DFT results

Crystal, Space group, System, Theory, Remark, Result, measured
o-HfO₂, "Pca2₁, orthorhombic", -, SCAN+rVV10, -, enthalpy of formation -3.95 eV/atom, "HfO2 (monoclinic, P21/c): formation enthalpy = -1144.7 kJ/mol (298 K)"
BaAg₂Te₂, "I4/mmm, tetragonal", -, r²SCAN, -, lowest ω_opt(Γ) (< 0 if imaginary) 48.06 cm-1, -
HfGeO₄, "I4₁/amd, tetragonal", -, LDA, -, Debye temperature derived from elastic moduli 518.3 K, -
LaTaO₄, "P2/c, monoclinic", -, LDA, -, V/N 13.2 Å³/atom, LaTaO4 (Cmc21): volume = 13.63 Å³/atom (diffraction)
YLuInF7, Amm2, on the lattice of LuScInF7, HISS, -, calculated bandgap 5.00 eV, -
Sc₂RhPd, "Fm3̄m, cubic", -, PBEsol, -, V/N 16.8 Å³/atom, -
SrCaSn₂O₆, "Pmc2₁, orthorhombic", constrained to the SrCaPb₂O₆ lattice, PBEsol, -, static dielectric constant 28.6, -
TaMo₃, "Immm, orthorhombic", -, PBEsol, -, lowest ω_opt(Γ) (< 0 if imaginary) 165.7 cm-1, -
NiCo₂Si₂, "P3m1, trigonal", -, r²SCAN+rVV10, -, density of electronic states g(E) within roughly 0.2 eV on either side of the Fermi level 0.696 states/eV per atom, -
Ag₃CuIn₂, "Pm, monoclinic", -, LDA, -, enthalpy of formation -0.03 eV/atom, -
InP, -, "+5.4% shear, axes [001] and [110]", LDA, without LO-TO splitting, highest optical phonon frequency at Γ 307 cm-1, "InP (F-43m): highest zone-centre phonon = 304 cm⁻¹ (at room temperature, by Raman scattering, on a single crystal)"
Na₄BaSb₂, "R3̄m, rhombohedral", -, HSE06, -, calculated bandgap 1.35 eV, -